Formula; Space group; System; measured; Functional; Remark; Average volume per atom [Å^3/atom]
YCo2NiB; #123; -; -; HSE06; doubtful: a missing or small moment may come from starting with too little spin, or none; 12
glaserite-type Cs3NaMo2O8; -; -; -; LC-ωPBE; -; 21
GaNbO4; F-43m; -; GaNbO4 (C2): volume 12.59 Å³/atom (diffraction); N12; -; 25
V6IrGa; #200; -; -; HSE06; -; 13
In2Al3P4As; #160; -; -; r²SCAN-L; -; 23
BaSrTe2; R-3m; -1.5% uniaxial strain along [11-20]; -; MACE-MPA-0 (machine-learned potential); -; 41
CaAl2SnO6; R3; -; -; PBEsol; -; 10
Ti4TaCu3; #123; -; -; HSE06; -; 15